Simulation summary

rev-vdW-DF2 predicts that WSe₂ (No. 187) (at p = 0.5 GPa) has a directionally averaged hole effective mass (harmonic mean) of 0.974 m_e. In experiments on WSe2 (monolayer, P63/mmc), the hole mass is 0.45 m_e (monolayer, temperature dependence of Shubnikov-de Haas oscillation amplitude).
DFT-LDA predicts that ordered LiTaSe₀.₅Te₁.₅ (No. 156) has a directionally averaged hole effective mass (harmonic mean) of 0.760 m_e.
GGA-PBEsol predicts that Pb2ZrSnO6 (Pmm2) (remark: doubtful) has a directionally averaged hole effective mass (harmonic mean) of 1.016 m_e.
non-SCC DFTB+LJ (tight binding) gives C₁₄H₁₀ (No. 4) (at p = 3 GPa) a directionally averaged hole effective mass (harmonic mean) of 4.685 m_e.
HISS predicts that KMnCl3 (Pm-3m) (-1% biaxial strain in the (111) plane) (remark: doubtful) has a directionally averaged hole effective mass (harmonic mean) of 1.033 m_e.
GGA-PBEsol predicts that AgCuAl₂S₄ (No. 121) ((001) biaxial strain, ε = +1.5%) has a directionally averaged hole effective mass (harmonic mean) of 0.531 m_e, a strain energy Es of 2.265 meV/atom and an average of the two in-plane principal stresses (tension taken as positive) of 1.307 GPa.
GGA-PBEsol gives Rb₂KAu₃Bi₂ (No. 166) ([0001]–[112̄0] shear strain: +3%) a directionally averaged hole effective mass (harmonic mean) of 0.344 m_e, a strain energy Es of 0.699 meV/atom and a stress in shear of 0.229 GPa.
GGA-PBEsol gives ordered Mg₀.₂₅Cd₀.₅Hg₀.₂₅S (No. 121) (uniaxial strain ε = +0.8% along [100]) a directionally averaged hole effective mass (harmonic mean) of 0.377 m_e, a median energy of optical transitions of 5.396 eV, a strain energy Es of 0.115 meV/atom and a uniaxial stress (+ tensile, − compressive) of 0.218 GPa.
GGA-PBEsol gives Pb₇Se₃Te₄ (No. 166) (R3̄m atomic arrangement with 43% mixed pairs) (remark: doubtful) a directionally averaged hole effective mass (harmonic mean) of 0.105 m_e.
DFT-LDA gives AlVO4 (Cmcm) a directionally averaged hole effective mass (harmonic mean) of 1.892 m_e.
rVV10 predicts that C₂₄H₁₅BiF₆O₈S₈ (No. 2) (remark: doubtful) has a directionally averaged hole effective mass (harmonic mean) of 1.956 m_e.
r²SCAN predicts that Rb₂LiAsF₆ (No. 225) (uniaxial strain ε = -1.2% along [001]) (remark: doubtful) has a directionally averaged hole effective mass (harmonic mean) of 2.485 m_e.